LaIrP (I41md) | PET-OMat-S (machine-learned potential) (remark: without LO-TO splitting) | highest zone-center phonon: 351 cm⁻¹
indium aluminum gallium sulfide In2AlGaS4 (No. 121), on the lattice of In2AlGaSe4 | HSE06 (remark: without LO-TO splitting) | highest zone-center phonon: 458 cm⁻¹
scandium magnesium oxide Sc2MgO4 (No. 160) | MACE-MPA-0 (machine-learned potential) (remark: without LO-TO splitting) | highest zone-center phonon: 584 cm⁻¹
CdZnSeTe (No. 156), -4.5% biaxial strain in the (0001) plane | HSE06 (remark: without LO-TO splitting) | highest zone-center phonon: 232 cm⁻¹
molybdenum oxide MoO3 (No. 173) | PET-MAD-S 1.6 (machine-learned potential) (remark: without LO-TO splitting) | highest zone-center phonon: 946 cm⁻¹; vs experiment: MoO3 (Pnma): highest zone-centre phonon = 996 cm⁻¹ (298 K, b_u Mo-O1 stretch, infrared spectroscopy)
Au2ZnGeTe4 (No. 82) | PBEsol (remark: without LO-TO splitting) | highest zone-center phonon: 206 cm⁻¹
D03 Mn3Ga | HSE12s (remark: not the ground state; doubtful; without LO-TO splitting) | highest zone-center phonon: 216 cm⁻¹
rubidium cesium arsenide RbCs2As (No. 225) | LDA (remark: without LO-TO splitting) | highest zone-center phonon: 95 cm⁻¹
PbRuTeO6 (P312), -2% biaxial strain in the (0001) plane | HSE06 (remark: without LO-TO splitting) | highest zone-center phonon: 690 cm⁻¹
vanadium indium antimonide V6InSb (No. 200) | HSE06 (remark: without LO-TO splitting) | highest zone-center phonon: 264 cm⁻¹
ordered Si0.5Ge0.5 (No. 38) | r2SCAN (remark: without LO-TO splitting) | highest zone-center phonon: 477 cm⁻¹; vs experiment: Si0.5Ge0.5 (diamond-type random alloy, Fd-3m): highest zone-centre phonon = 490 cm⁻¹ (film, 300 K, Raman scattering)
HgZn4STe4 (No. 82) | PBE0-1/3 (remark: without LO-TO splitting) | highest zone-center phonon: 280 cm⁻¹
NaCu3SSe (P3m1) | HSE06 (remark: without LO-TO splitting) | highest zone-center phonon: 404 cm⁻¹
MoPt4 intermetallic (No. 87), -0.5% biaxial strain in the (001) plane | r2SCAN (remark: without LO-TO splitting) | highest zone-center phonon: 173 cm⁻¹
Cd4HgTe5 (R3m) | Stillinger-Weber (force field) (remark: without LO-TO splitting) | highest zone-center phonon: 203 cm⁻¹
strontium tantalum niobium oxide Sr2TaNbO7 (No. 8), -3% biaxial strain in the (001) plane | r2SCAN (remark: without LO-TO splitting) | highest zone-center phonon: 892 cm⁻¹